chalcopyrite magnesium silicon arsenide / HSE06@PBE / calculated Eg^dir: 1.752 eV; vs measured: band gap 1.83 eV
monoclinic GeSiN2O [Cm, monoclinic], -1.5% biaxial strain in the (001) plane, other dimensions held / GLLB-SC / calculated Eg^dir: 6.173 eV
SnGeSi6 [P3m1] / HSE06 / calculated Eg^dir: 0.500 eV
cubic calcium titanate [Pm-3m, cubic], on the lattice of SrTiO3 / r2SCAN / calculated Eg^dir: 2.740 eV; vs measured: unstrained CaTiO3 (orthorhombic perovskite, Pnma): smallest direct gap 3.5 eV (Gamma-Gamma, approximate)
orthorhombic In2AlAs2Sb [Imm2, orthorhombic], -2% uniaxial strain along [001] / PBEsol+D3(BJ) / calculated Eg^dir: 0.219 eV
orthorhombic SrTiO2Se [Pmm2, orthorhombic] / HSEsol / calculated Eg^dir: 2.172 eV
beta-silicon nitride [P6_3/m, hexagonal] / HSE06@PBE / calculated Eg^dir: 5.955 eV; vs measured: Si3N4 (γ, spinel, Fd-3m): band gap 5.05 eV (direct)
Mg2ZnO3 [P-3m1], -1.2% biaxial strain in the (0001) plane / r2SCAN+D4 / calculated Eg^dir: 3.930 eV
ZrTi3O8 [Immm], +2% biaxial strain in the (001) plane, other dimensions held / r2SCAN / calculated Eg^dir: 2.394 eV
tetragonal Cu2PbGeS4 [I-4, tetragonal], +2.4% biaxial strain in the (001) plane / HSE06 / calculated Eg^dir: 1.967 eV; vs measured: unstrained Cu2PbGeS4 (P31): smallest direct gap 1.78 eV (powder, diffuse reflectance)
Ruddlesden-Popper Sr2TiO4 [I4/mmm], at 2 GPa / PBEsol / calculated Eg^dir: 2.132 eV
rhombohedral InGaPAs [R3m, rhombohedral], +1.5% biaxial strain in the (0001) plane / PBE / calculated Eg^dir: 0.163 eV
orthorhombic K2PtSeS [Pmmm, orthorhombic], -2.4% biaxial strain in the (001) plane / GW (G₀W₀@PBE) / calculated Eg^dir: 2.996 eV
tetragonal SiC3 [P-4m2, tetragonal], +4.5% biaxial strain in the (001) plane / HSE06 / calculated Eg^dir: 2.595 eV
orthorhombic Ti2N2O [Cmc2_1, orthorhombic], -0.75% biaxial strain in the (010) plane / GLLB-SC / calculated Eg^dir: 3.915 eV
trigonal Ga2AlP3 [P3m1, trigonal] / PBE / calculated Eg^dir: 1.966 eV
orthorhombic MgCdZn2O4 [Amm2, orthorhombic] / HSE06@PBE / calculated Eg^dir: 2.235 eV
monoclinic InHgAsS3 [Cc, monoclinic] / r2SCAN+rVV10 / calculated Eg^dir: 1.093 eV
trigonal NaLi2H3 [P-3m1, trigonal], +2% uniaxial strain along [11-20], other dimensions held / HSE06 / calculated Eg^dir: 4.841 eV
triclinic HfZr3O8 [P1, triclinic], +3% uniaxial strain along [001] / GW (G₀W₀@PBE) / calculated Eg^dir: 5.342 eV
thortveitite-type indium germanate [C2/m, monoclinic], +2% uniaxial strain along [010] / TPSS / calculated Eg^dir: 2.182 eV; vs measured: unstrained In2Ge2O7 (C2/m): band gap 4.43 eV
monoclinic MgZn3O4 [Pm, monoclinic], +2.25% shear strain between [001] and [100] / PBE0@PBE / calculated Eg^dir: 3.844 eV; vs measured: Mg0.25Zn0.75O (alloy, wurtzite, P63mc): band gap 3.8 eV (film, 300 K, optical absorption)
monoclinic CuAg2TeS3Cl [Cm, monoclinic] / PBEsol0 / calculated Eg^dir: 2.501 eV
orthorhombic Mg3PAs [Pmm2, orthorhombic], +3% biaxial strain in the (010) plane / PBEsol / calculated Eg^dir: 1.118 eV
YGaAl6N8 [C2/m] / SCAN / calculated Eg^dir: 3.402 eV
MgZn3Te4 [I-42m], +1.6% uniaxial strain along [110] / HSE06@PBE / calculated Eg^dir: 2.248 eV; vs measured: unstrained MgZn3Te4 (alloy, F-43m): band gap 2.4 eV (UV-vis-NIR transmittance)
La2LuAlO6 [C2/m], -3.6% uniaxial strain along [010], other dimensions held / optB88-vdW / calculated Eg^dir: 3.851 eV
tetragonal HfZrGe2O8 [I-4, tetragonal], -1.5% biaxial strain in the (001) plane / HSE06@PBE / calculated Eg^dir: 6.271 eV
diamond cubic silicon [Fd-3m, cubic] / HSE03 / calculated Eg^dir: 3.149 eV; vs measured: smallest direct gap 3.4 eV (300 K)
Li2O [Pn-3m] / HSE06 / calculated Eg^dir: 4.624 eV
trigonal B3NP2 [P3m1, trigonal], +1.5% uniaxial strain along [11-20] / HSE06@PBE / calculated Eg^dir: 1.267 eV
monoclinic GaScSi2O7 [C2, monoclinic] / PBE / calculated Eg^dir: 4.028 eV